First-principles data

| Crystal | Space group | System | Method | Remark | Result | experimental value |
|---|---|---|---|---|---|---|
| α-Ga₄GeO₈ | - | under 6 GPa pressure | BLYP | - | conduction-band effective mass 0.24 m₀ | - |
| CoZrP2 | P4/nmm | +3% uniaxial strain along [001] | revPBE | - | density of states N(E) averaged over approximately EF ± 0.2 eV 0.590 states/eV per atom | - |
| monoclinic TiTa₂Nb₃N₆ | Cm | - | GGA-PBEsol | - | average volume per atom 10.3 Å³ per atom | - |
| Nb3ZrCN3 | Pm | -1.2% biaxial strain in the (001) plane | GGA-PBEsol | - | density of states N(E) averaged over approximately EF ± 0.2 eV 0.352 states/eV per atom; ΔE vs. the undeformed cell 6.767 meV per atom; average in-plane stress (tensile positive) -8.285 GPa | - |
| WSSe | R3m | - | PBE+D3(BJ) | - | average volume per atom 18.6 Å³ per atom | - |
| tetragonal ZnCuO₂ | P4/mmm | with the lattice vectors of ZnCdO₂ | PW91 | - | DOS at the Fermi level 0.455 states/eV per atom; average electron speed at the Fermi level 3.979 10⁵ m/s; largest on-site spin moment 0.000 μ_B | - |
| monoclinic Sb₂Se₃ | C2/m | - | PET-OMat-S+D3(BJ) (machine-learned potential) | - | average volume per atom 26.7 Å³ per atom | Sb2Se3 (Pnma): volume 27.09 Å³/atom (diffraction) |
| tetragonal BaFe₂SnO₆ | P4/mmm | - | PET-OMat-S (machine-learned potential) | without LO-TO splitting | ω_max(Γ) 562 cm-1 | - |
| trigonal Ta₃Ti₂WN₆ | P3 | (0001)-plane biaxial strain: +2.4% | LDA | - | density of states N(E) averaged over approximately EF ± 0.4 eV 0.135 states/eV per atom; ΔE vs. the undeformed cell 26.95 meV per atom; average in-plane stress (tensile positive) 16.29 GPa | - |
| tetragonal NiRu | P4/mmm | - | PET-OMat-S (machine-learned potential) | without LO-TO splitting | ω_max(Γ) 231 cm-1 | - |
| tetragonal ordered MgS₀.₈Te₀.₂ | I4̄m2 | - | GGA-PBEsol | - | hole conductivity effective mass (directional harmonic mean) 0.609 m₀ | - |
| ScSbSe₂Te | - | isolated sheet, +1% equibiaxial in-plane strain | PET-OMat-S+D3(BJ) (machine-learned potential) | - | ΔE vs. the undeformed cell 1.347 meV per atom; mean in-plane 2D stress (positive = tensile) 0.774 N/m | - |
| hexagonal Zn₄Bi₃Sb | P6̄m2 | - | GGA-PBE | - | average volume per atom 25.2 Å³ per atom | - |
| hexagonal Au₆CSi₂ | P6̄2m | under 4 GPa pressure | GGA-PBEsol | - | theoretical energy gap 0.00 eV | - |
| rhombohedral LuFe₂O₄ | R3̄m | opposite spins on successive (101̄0) layers | r²SCAN | - | largest on-site spin moment 3.492 μ_B | - |
| Ba2SnTiO6 | Amm2 | - | rigid-ion Morse (force field) | doubtful | average volume per atom 13.4 Å³ per atom | - |
| orthorhombic La₂Ti₂O₇ | Cmc2₁ | - | r²SCAN | - | conduction-band effective mass 1.56 m₀ | - |
| rhombohedral ZnSiN₂ | R3m | - | SevenNet-0 (machine-learned potential) | without LO-TO splitting | ω_max(Γ) 946 cm-1 | - |
| orthorhombic VSbO₅ | Amm2 | - | GGA-PBE | doubtful | conduction-band effective mass 0.41 m₀ | - |
| monoclinic HfNbO₄ | P2₁/c | - | SevenNet-0 (machine-learned potential) | - | average volume per atom 12.6 Å³ per atom | - |
| cadmoselite (CdSe) | - | uniaxial [0001] strain of +2% | PET-OMat-S (machine-learned potential) | - | average volume per atom 30.2 Å³ per atom | unstrained CdSe (P63mc): volume 28.05 Å³/atom (diffraction) |
| orthorhombic In₂Al₂N₃P | Pmm2 | - | WC | - | density of states N(E) averaged over approximately EF ± 0.2 eV 0.078 states/eV per atom | - |
| orthorhombic IrCoAl₄ | Cmmm | uniaxial [100] strain of +0.75% | GGA-PBEsol | - | maximum distance from Ir to its first-shell neighbors 2.729 Å; average transverse strain -0.192 % | - |
| trigonal In₂AlNSb₂ | P3m1 | - | PBE+D4 | - | frequency of the lowest Γ-point optical mode (negative values denote imaginary frequencies) 25.45 cm-1 | - |
| rhombohedral ScAlO₃ | R32 | (0001)-plane biaxial strain: -1% | rigid-ion Morse (force field) | - | ΔE vs. the undeformed cell 2.849 meV per atom; average in-plane stress (tensile positive) -4.566 GPa | - |
| cubic PbSrTi₂O₆ | Fm3̄m | - | PET-MAD-S 1.6+D3(BJ) (machine-learned potential) | - | average volume per atom 11.9 Å³ per atom | - |
| GePb5C5Sn | Cm | - | PET-OMAD-S (machine-learned potential) | - | average volume per atom 19.7 Å³ per atom | - |
| tetragonal LaSc₂S₄Cl | P4/mmm | - | GGA-PBE | - | elastic constant C33 76.02 GPa; elastic constant C44 7.44 GPa; Poisson's ratio from the Hill-averaged bulk and shear moduli 0.370; polycrystalline longitudinal sound velocity 5.261 km s⁻¹; transverse elastic wave velocity in the polycrystal 2.387 km s⁻¹; Debye temperature from elastic wave velocities 261.3 K | - |
| Pb4Ni2W2O13 | Imm2 | - | PBE+U | - | largest on-site spin moment 1.800 μ_B | - |
| orthorhombic Ba₄AlFeNb₂O₁₂ | Amm2 | uniaxial [010] strain of +4.5% | GGA-PBE | doubtful | maximum distance from Ba to its first-shell neighbors 3.058 Å | - |
| BaPbH4 | P-6m2 | on the lattice of SrPbH4 | WC | - | density of states N(E) averaged over approximately EF ± 0.2 eV 0.050 states/eV per atom | - |
| MnSiS₃ | - | isolated sheet | rev-vdW-DF2 | - | ΔHf -0.53 eV/atom | - |